DFT results

Mg2SnGeO6 (No. 146); GGA-PBE; volume: 10.8 Å³/atom
HfGeSi2O8 (No. 119); GGA-PBE; volume: 10.4 Å³/atom
marcasite-type RuSb2; GGA-PBE; volume: 21.8 Å³/atom [experiment: volume 21.05 Å³/atom (diffraction)]
Ge3Hf2SiN8 (No. 5); PET-MAD-S 1.6+D3(BJ) (machine-learned potential); volume: 11.3 Å³/atom
MnBi (No. 194); DFT-LDA; volume: 20.7 Å³/atom
ZrTiGe2O8 (No. 71); r²SCAN; volume: 10.5 Å³/atom
HfZrN2 (P4/mmm); GGA-PBE; volume: 11.9 Å³/atom
CuGaSe2 (No. 115); DFT-LDA; volume: 21.1 Å³/atom [experiment: CuGaSe2 (I-42d): volume 21.76 Å³/atom (293 K, diffraction)]